{"compound": "CrO₃ (chromium trioxide)", "space_group": "Ama2", "system": "+2% uniaxial strain parallel to [100]", "method": "DFT (r2SCAN)", "remark": "doubtful", "effective mass of electrons [m₀]": 5.01}
{"compound": "SrBaHfZrO₆", "space_group": "P4/mmm", "method": "DFT (r2SCAN)", "unit-cell edge length a [Å]": 4.156, "length of lattice vector c [Å]": 16.63, "D_calc [g/cm³]": 6.831, "mean NN distance [Å]": 2.238}
{"compound": "ordered Sn₀.₂₅Si₀.₇₅O₂", "space_group": "Pmmm", "system": "+2% (001) biaxial strain", "method": "DFT (PBEsol)", "orientationally averaged effective hole mass (harmonic average) [m₀]": 1.362, "⟨σ∥⟩ (tension positive) [GPa]": 13.88}
{"compound": "In₂Ga₃AlSb₆", "space_group": "P3m1", "method": "DFT (PBEsol)", "lowest ω_opt(Γ) (< 0 if imaginary) [cm^-1]": 25.04}
{"compound": "ordered Ge₀.₃₇₅Sn₀.₃₇₅Si₀.₂₅", "space_group": "Cm", "system": "at p = 4.5 GPa", "method": "SCAN", "DOS at EF [states/eV per atom]": 0.016}
{"compound": "corundum vanadium sesquioxide", "space_group": "R3̄c", "method": "rSCAN", "maximum local spin moment [μB]": 1.226, "lab value": "ordered moment 1.2 μB (for V)"}
{"compound": "GeBi₂Sb₂Te₇", "space_group": "P3m1", "method": "PBE0@PBE", "remark": "doubtful: the step to a band edge, which was taken from another method's bands, may not hold here", "computed Eg^dir [eV]": 0.888}
{"compound": "Li₅Cu₂Ni₅O₁₂", "space_group": "C2", "method": "PBE+U", "net magnetic moment μ [Bohr magnetons per atom]": 0.3}
{"compound": "ScInGeS", "space_group": "P3m1", "method": "r2SCAN+rVV10", "mean atomic volume [Å3/atom]": 25}
{"compound": "Sr₂VSnS₆", "space_group": "P3̄m1", "system": "at p = 6 GPa", "method": "LAK", "net magnetic moment μ [Bohr magnetons per atom]": 0.1}
{"compound": "violarite (FeNi₂S₄)", "system": "-1.5% (110) biaxial strain", "method": "DFT (PBEsol)", "D_calc [g/cm³]": 5.142, "mean NN distance [Å]": 2.124, "minimum first-shell coordination distance d_min of S [Å]": 2.074, "longest S bond length in the first coordination shell [Å]": 2.259, "out-of-plane strain normal to (110) [%]": 1.629, "lab value": "unstrained FeNi2S4 (violarite, spinel type, Fd-3m): density 4.725 g/cm³ (298 K, X-ray diffraction)"}
{"compound": "ordered In₀.₈Ga₀.₂Sb", "space_group": "R3m", "system": "-0.5% uniaxial strain parallel to [112̄0]", "method": "DFT (PBE)", "mean transverse strain ε_trans [%]": 0.133}
{"compound": "hexagonal CsMgCl3", "space_group": "P63/mmc", "system": "-1.2% biaxial strain in the (0001) plane", "method": "DFT (PBE)", "mean atomic volume [Å3/atom]": 29}
{"compound": "TiNbCN", "space_group": "P3m1", "method": "DFT (PBE)", "mean density of states in a window of roughly ±0.2 eV centred on EF [states/eV per atom]": 0.750, "average Fermi velocity [10⁵ m/s]": 2.388}
{"compound": "CsPbFBr₂", "space_group": "P4/mmm", "system": "-2.25% strain along the [110] axis, no transverse cell relaxation", "method": "DFT (LDA)", "orientationally averaged effective hole mass (harmonic average) [m₀]": 0.144, "total energy per atom referenced to zero strain [meV atom⁻¹]": 2.589, "σ (uniaxial, tension positive) [GPa]": -1.006}
{"compound": "MgZr₂O₅", "space_group": "Cmcm", "system": "+1.5% (001) biaxial strain", "method": "PBE+D2", "effective mass of electrons [m₀]": 1.73}
{"compound": "ordered Cd₀.₂Zn₀.₈S", "space_group": "R3m", "method": "DFT (PBEsol)", "unit-cell edge length a [Å]": 3.842, "length of lattice vector c [Å]": 47.48, "D_calc [g/cm³]": 4.386, "mean NN distance [Å]": 2.333}
{"compound": "MgLa₂Ni₂", "space_group": "P4/mbm", "system": "-1% (001) biaxial strain", "method": "DFT (PBEsol)", "out-of-plane strain normal to (001) [%]": 1.127}
{"compound": "PbGeSTe", "space_group": "Pmmn", "system": "on the lattice of PbSnSTe", "method": "DFT (PBE)", "orientationally averaged effective hole mass (harmonic average) [m₀]": 0.131}
{"compound": "HfZrN₂O", "space_group": "Cm", "system": "+4.5% (010) biaxial strain", "method": "DFT (r2SCAN)", "longest Hf bond length in the first coordination shell [Å]": 2.394, "out-of-plane strain normal to (010) [%]": -2.441}
{"compound": "ScCu₂InO₄", "space_group": "C2/m", "system": "under biaxial strain of -3% in the (001) plane, other dimensions fixed", "method": "DFT (LDA)", "remark": "doubtful", "orientationally averaged effective hole mass (harmonic average) [m₀]": 2.696, "total energy per atom referenced to zero strain [meV atom⁻¹]": 32.41}
{"compound": "WC-type VN", "space_group": "P-6m2", "method": "SevenNet-l3i5 (machine-learned potential)", "lowest ω_opt(Γ) (< 0 if imaginary) [cm^-1]": 457.4}
{"compound": "Ag₄PdAuSn₂", "space_group": "Pm", "system": "cell parameters taken from Ag₄PdNiSn₂", "method": "DFT (PBE)", "mean density of states in a window of roughly ±0.2 eV centred on EF [states/eV per atom]": 0.295}
{"compound": "NaAgO", "space_group": "I4/mmm", "system": "+2% uniaxial strain parallel to [001]", "method": "DFT (PBE)", "static k value": 7}
{"compound": "ordered Sn₀.₅Si₀.₅O₂", "space_group": "F4̄3m", "method": "LAK", "remark": "doubtful", "orientationally averaged effective hole mass (harmonic average) [m₀]": 2.622}
{"compound": "B₃Sb₂As", "space_group": "Imm2", "system": "-0.75% (001) biaxial strain", "method": "DFT (PBEsol)", "remark": "doubtful", "average electronic part of the relative permittivity": 11.00, "directionally averaged long-wavelength refractive index": 3.316}
{"compound": "LiPt₇", "space_group": "Fm3̄m", "system": "+0.8% uniaxial strain parallel to [110]", "method": "DFT (r2SCAN)", "mean atomic volume [Å3/atom]": 15, "lab value": "unstrained LiPt7 (Fm-3m): volume 14.41 Å³/atom (diffraction)"}
{"compound": "Sn2CSi", "space_group": "P3m1", "system": "-1.2% uniaxial strain along [0001]", "method": "DFT (PBE)", "mean transverse strain ε_trans [%]": 0.286}
{"compound": "GeSi₂O₆", "space_group": "C222", "system": "+1% uniaxial strain parallel to [001]", "method": "DFT (r2SCAN)", "effective mass of electrons [m₀]": 0.54}
{"compound": "1T-hafnium diselenide", "system": "-1.5% (0001) biaxial strain", "method": "HSE06@PBE", "computed Eg^dir [eV]": 2.038, "lab value": "unstrained HfSe2 (1T, P-3m1): smallest direct gap 2.02 eV (reflectivity)"}
{"compound": "thiospinel ZnCo₂S₄", "system": "+3% uniaxial strain parallel to [001]", "method": "DFT (PBEsol)", "total energy per atom referenced to zero strain [meV atom⁻¹]": 5.199, "σ (uniaxial, tension positive) [GPa]": 3.816}
{"compound": "ordered GaSe₀.₅S₀.₅", "system": "two-dimensional crystal", "method": "revPBE+D3(BJ)", "E_f [eV/atom]": -0.6}